First-principles data

ordered In$_{0.5}$Al$_{0.5}$P in P$\bar{4}$m2, tetragonal by DFT (LDA) → V/N 22.3 Å³ per atom
Ti3Ag in Pm-3n by HISS → V/N 16.6 Å³ per atom; vs measured: Ti3Ag (P4/mmm): volume 17.31 Å³/atom (diffraction)
γ-TaNO, biaxial ε$_{∥}$ = +1.2%, (100) plane by DFT (r2SCAN) → V/N 13.6 Å³ per atom; vs measured: unstrained TaNO (C2/m): volume 13.51 Å³/atom (diffraction)
Sc3Bi2AgSe8 in R3m by hybrid DFT (HSE06) → V/N 27.7 Å³ per atom
MnZn$_{3}$Te$_{4}$ in P$\bar{4}$2m, tetragonal, biaxial ε$_{∥}$ = +1.6%, (110) plane by PET-OMat-S+D3(BJ) (machine-learned potential) → V/N 29.2 Å³ per atom
CdZn2S3 in I-4m2 by DFT (LDA) → V/N 20.1 Å³ per atom
ordered PbGe$_{0.5}$Sn$_{0.5}$ in Pmm2, orthorhombic, at 4.5 GPa by HSEsol → V/N 31.0 Å³ per atom
In$_{2}$GaAl$_{2}$N$_{5}$ in R3m, rhombohedral, under uniaxial strain of +2% in the [1$\bar{1}$00] direction by DFT (r2SCAN) → V/N 12.7 Å³ per atom
Ni$_{3}$Ge in P6$_{3}$/mmc, hexagonal, under uniaxial strain of +1.2% in the [1$\bar{1}$00] direction by DFT (r2SCAN) → V/N 11.1 Å³ per atom
Sb$_{2}$S$_{2}$Se in R$\bar{3}$m, rhombohedral by r²SCAN+rVV10+SOC → V/N 25.3 Å³ per atom
MgTiAg$_{4}$ in Cmmm, orthorhombic by DFT-PBEsol → V/N 16.7 Å³ per atom
Nb$_{3}$Pt$_{4}$ in I4/mmm, tetragonal by HISS → V/N 16.3 Å³ per atom
TiO2 in Pmmn by DFT (r2SCAN) → V/N 11.4 Å³ per atom; vs measured: TiO2 (P42/mnm): volume 10.39 Å³/atom (300 K, diffraction)
In$_{4}$GaAs$_{4}$Sb in R3m, rhombohedral by DFT-PBEsol → V/N 28.3 Å³ per atom
Hf$_{3}$MnP$_{4}$ in P3m1, trigonal by SevenNet-l3i5 (machine-learned potential) → V/N 16.6 Å³ per atom
Ta$_{3}$Cu in P4/mmm, tetragonal by DFT (LDA) → V/N 15.8 Å³ per atom
RbNaMgZnAs$_{2}$ in Pmm2, orthorhombic by BLYP → V/N 28.1 Å³ per atom
InVO2 in R-3m by DFT-PBEsol → V/N 12.9 Å³ per atom
PoTeCl$_{2}$ in C2/m, monoclinic by r²SCAN+D3(BJ)-ATM → V/N 29.8 Å³ per atom
TiTe$_{2}$ in Fd$\bar{3}$m, cubic by SCAN → V/N 28.1 Å³ per atom; vs measured: TiTe2 (P-3m1): volume 26.76 Å³/atom (diffraction)
RuPt in Pm$\bar{3}$m, cubic by rev-vdW-DF2 → V/N 15.0 Å³ per atom
Li$_{2}$Cd$_{2}$PSb in R3m, rhombohedral by hybrid DFT (HSE06) → V/N 21.8 Å³ per atom
MgHgZn2Se4 in P-4m2, -3% biaxial strain in the (001) plane by DFT (r2SCAN) → V/N 24.6 Å³ per atom
AlGa$_{2}$NAs$_{2}$ in Imm2, orthorhombic by DFT-PBEsol → V/N 18.0 Å³ per atom